DFT results

HISS gives Cu4ZrS4 (space group I-42m) (+1.6% biaxial strain in the (110) plane, other dimensions held) a computed band gap of 3.25 eV.

DFT-PBEsol gives Ga1 P1 S2 Se2 (space group P1, No. 1) (using the AlPS2Se2 cell parameters) a computed band gap of 1.61 eV.

evGW@r2SCAN gives Cl6 Ge1 Li2 Pb1 (space group R3, No. 146) a computed band gap of 6.30 eV.

DFT (r2SCAN) predicts that Br5 Fr2 Na3 (space group C2/m, No. 12) has a computed band gap of 4.39 eV.

DFT (r2SCAN) gives half-Heusler HfRhAs (space group F-43m) a computed band gap of 0.70 eV.

HSE03 predicts that zinc-blende SiGe (+4.5% shear, axes [001] and [110]) has a computed band gap of 0.68 eV. In the lab, Si0.5Ge0.5 (alloy, amorphous) shows an optical gap of 1.43 eV (film, hydrogenated a-Si,Ge:H, about 50 at.% Ge, magnetron sputtered, Tauc plot).

hybrid DFT (HSE06) gives Ga1 In1 P2 (space group Cmmm, No. 65) a computed band gap of 1.80 eV. In the lab, Ga0.5In0.5P (alloy, F-43m) shows a band gap of 1.9 eV (298 K, direct, random alloy (disordered Ga/In)).

hybrid DFT (HSE06) gives O3 Sr1 Zn2 (space group Immm, No. 71) a computed band gap of 2.94 eV.

PBE0 predicts that Al2 Ga1 Lu2 N5 (space group R-3m, No. 166) has a computed band gap of 2.90 eV.

hybrid DFT (HSE06) predicts that Ba1 La2 Se5 Zn1 (space group I4/mcm, No. 140) has a computed band gap of 1.69 eV.

hybrid DFT (HSE06) predicts that Cu3Au-type Mn3Pt (uniaxial strain ε = -1.2% along [110]) has a computed band gap of 0.00 eV. As measured, unstrained Mn3Pt (cubic L1_2, Pm-3m) has a band gap of 0 eV (metallic, no gap).

hybrid DFT (HSE06) predicts that In4AsPSb2 (space group I-4) has a computed band gap of 0.49 eV.